Ag$_2$SiSe$_3$ (space group #36) was studied in r2SCAN+rVV10, where its volume equals 24 Å3/atom.

Sr$_8$Sn$_2$Se$_3$S (space group #12) was studied in DFT-r2SCAN, where its volume equals 36 Å3/atom.

Mg$_7$Sc$_{14}$Zr$_2$Te$_{28}$Se$_4$ (space group #8) (spin-restricted) was studied in r2SCAN+rVV10, where its volume equals 31 Å3/atom.

NH$_4$Mo$_3$S$_6$·NH$_3$ (space group #1) was studied in r2SCAN+rVV10, where its volume equals 13 Å3/atom.

Within DFT-r2SCAN, Fe$_{10}$BeZn (space group #123) is found to have a volume of 12 Å3/atom.

Within r2SCAN+rVV10, SrLaMgFeO$_6$ (space group #8) is found to have a volume of 11 Å3/atom.

Within r2SCAN+rVV10, RbCuSe (space group Cmcm) is found to have a volume of 32 Å3/atom.

Within r2SCAN+rVV10, As2Se2S (space group C2/m) is found to have a volume of 24 Å3/atom.

Ba$_3$ScTi$_2$O$_9$ (space group #63) was studied in DFT-r2SCAN, where its volume equals 14 Å3/atom.

Within DFT-r2SCAN, Mn3FeCo4 (space group P4/mmm) is found to have a volume of 11 Å3/atom.

Experiment gives PbO (P4/nmm) a volume of 19.68 Å³/atom (77 K, diffraction). Within HSE06+D3, α-PbO (space group P4/nmm) is found to have a volume of 19 Å3/atom.

La$_6$Mg$_{19}$Al$_4$ (space group #216) was studied in DFT-r2SCAN, where its volume equals 25 Å3/atom.

Mg$_2$Be$_4$GaAl$_3$N$_8$ (space group #164) was studied in DFT-r2SCAN, where its volume equals 9 Å3/atom.

Within DFT-r2SCAN, Ti$_2$MoTc$_2$Co (space group #164) is found to have a volume of 14 Å3/atom.

RbSc2B2O2 (space group P-6m2) was studied in DFT-r2SCAN, where its volume equals 13 Å3/atom.

Nd$_{28}$C$_2$O$_{41}$ (space group #147) was studied in DFT-r2SCAN, where its volume equals 16 Å3/atom.